Simulation summary

We ran PET-OMat-S (machine-learned potential) on Ni4Pt2FeCr (space group Pmmm) and found that its formation energy is -0.1 eV per atom.
We ran DFT (PBE) on Y2GeSiO7 (space group Cm) and found that its lowest optical phonon at the zone centre (negative if imaginary) is 92.13 cm⁻¹.
When Ge3SiO8 (space group R-3) (+2.4% (0001) biaxial strain, out-of-plane dimension fixed) is calculated with DFT (PBEsol) (remark: without LO-TO splitting), the highest zone-center phonon frequency is 694 cm⁻¹.
We ran DFT (PBEsol) on Zn3CdS4 (space group Pm) (-2.4% (100) biaxial strain, out-of-plane dimension fixed) (remark: without LO-TO splitting) and found that its highest zone-center phonon frequency is 363 cm⁻¹.
We ran DFT (PBEsol) on MoZrN2 (space group P-3m1) and found that its density of states within about 0.2 eV of the Fermi level is 0.312 states/eV per atom and its mean Fermi velocity is 3.636 10⁵ m/s.
We ran r2SCAN meta-GGA on In4Cu7Ni (space group P-3m1) and found that its volume is 15 Å³ per atom.
When ZnMg3O4 (space group Cmmm) (uniaxial strain ε = +0.5% along [100]) is calculated with DFT (PBE), the longest distance from Zn to its first shell of neighbours is 2.169 Å and the mean transverse strain is -0.114 %.
When dicalcium germanate (Ca2GeO4) (space group P21/c) is calculated with HSE03, the theoretical smallest direct gap is 5.537 eV.
When Sn2Cu3Ag2Pd (space group Pm) (-2.4% strain along the [100] axis, no transverse cell relaxation) is calculated with DFT-LDA, the density of states within about 0.2 eV of the Fermi level is 0.296 states/eV per atom and the uniaxial stress, positive in tension is -4.778 GPa.
When In2SbBi (space group P4mm) is calculated with PBE+D3(BJ), the volume is 28 Å³ per atom.
We ran DFT-LDA on magnesium monoxide (MgO) (under biaxial strain of +1.5% in the (111) plane) and found that its volume is 9 Å³ per atom. As measured, unstrained MgO (Fm-3m) has a volume of 9.33 Å³/atom (298 K, diffraction).
We ran r2SCAN meta-GGA on cinnabar mercury(II) telluride (under biaxial strain of +1.5% in the (0001) plane) and found that its lowest optical phonon at the zone centre (negative if imaginary) is 21.81 cm⁻¹.
When fluorite-type CuAl2 is calculated with DFT (PBEsol) (remark: without LO-TO splitting), the highest zone-center phonon frequency is 286 cm⁻¹.
We ran B3LYP on CaCl2-type calcium dibromide (space group Pnnm) (under biaxial strain of +2.4% in the (100) plane) and found that its theoretical band gap is 6.2 eV.
When stannite Cu2HgSiTe4 (space group I-42m) is calculated with DFT (PBEsol), the volume is 27 Å³ per atom.
We ran PET-OMat-S (machine-learned potential) on CoPtMnNi (space group P4mm) (remark: doubtful: it relaxed to a cell whose proportions differ from the given one's by over 8%) and found that its shear modulus (Hill average) is 63.94 GPa, its Young's modulus (Hill average) is 171.4 GPa, its elastic constant C11 is 240.9 GPa, its elastic constant C12 is 155.2 GPa, its elastic constant C13 is 163.2 GPa and its elastic constant C33 is 185.1 GPa.
We ran r2SCAN+rVV10 on Mo (space group Im-3m) and found that its bulk modulus is 277 GPa. In experiments on it, the bulk modulus is 261.2 GPa (bcc, polycrystal, 298 K).
When an ultrathin sheet of Sn2SSe3 is calculated with HSE06@PBE (remark: doubtful), the electron affinity is 5.0 eV.
We ran HSE03 on AlFeLa2O6 (space group P4/mmm) and found that its largest spin moment on one atom is 4.208 μB.
We ran PBE+U on Fe3OF5 (space group C2/m) and found that its volume is 12 Å³ per atom.
We ran DFT-LDA on Fe3GaC (space group Pm-3m) (no spin) (remark: doubtful) and found that its density of states within about 0.4 eV of the Fermi level is 1.287 states/eV per atom.
When PtHfS2Te2 (space group Pm) (under biaxial strain of +1% in the (001) plane) is calculated with rev-vdW-DF2, the lattice constant a is 6.251 Å, the lattice constant b is 3.798 Å, the lattice constant c is 6.126 Å, the density is 7.912 g/cm³, the mean distance to the nearest neighbour is 2.556 Å and the shortest distance from S to its first shell of neighbours is 2.485 Å.
We ran DFT (PBEsol) on PtSn4-type Sn4Ir and found that its formation energy is -0.2 eV per atom.
We ran DFT (PBE) on Al2YInN4 (space group P-42m) (under biaxial strain of +0.5% in the (110) plane) and found that its lattice constant a is 4.721 Å, its lattice constant c is 4.924 Å, its density is 4.747 g/cm³, its mean distance to the nearest neighbour is 2.017 Å, its shortest distance from Al to its first shell of neighbours is 1.952 Å and its longest distance from Al to its first shell of neighbours is 1.960 Å.
When Al2PAs (space group P-4m2) (+3.6% shear strain between [100] and [001]) is calculated with GFN1-xTB (tight binding), the lowest optical phonon at the zone centre (negative if imaginary) is 85.96 cm⁻¹.
We ran MACE-MPA-0 (machine-learned potential) on V3TaC4 (space group P-6m2) and found that its volume is 11 Å³ per atom.
When GaIn2P3 (space group P3m1) is calculated with DFT (PBE), the theoretical smallest direct gap is 0.419 eV.
When Sb5GaN4As2 (space group P31m) (using the In5GaN4As2 cell parameters) is calculated with SevenNet-0 (machine-learned potential), the lowest optical phonon at the zone centre (negative if imaginary) is -70.73 cm⁻¹.
We ran PBE+U on Sn2RuGd2 (space group C2/m) and found that its volume is 25 Å³ per atom.
We ran HSE06@PBE on HfAl2PbO6 (space group P4/mmm) (under 6 GPa pressure) and found that its theoretical band gap is 3.4 eV.
We ran DFT-LDA on IrNa4O4 (space group I4/m) (uniaxial strain ε = -2.4% along [110]) and found that its volume is 12 Å³ per atom.
When K2SbNbO6 (space group P4/mmm) (under 15 GPa pressure) is calculated with DFT (PBEsol), the change in volume is -6.882 %.